DFT results

MoBS (P-3m1, No. 164) was studied in r2SCAN, where its density ρ equals 5.56 g/cm³, its cohesive energy (E_coh) equals 5.52 eV/atom and its DOS(EF) equals 0.231 per eV per atom.

Within HSE06, MgTe (Fm-3m) is found to have a volume of 26.1 Å^3/atom. As measured, MgTe (P63mc) has a volume of 32.42 Å³/atom (diffraction).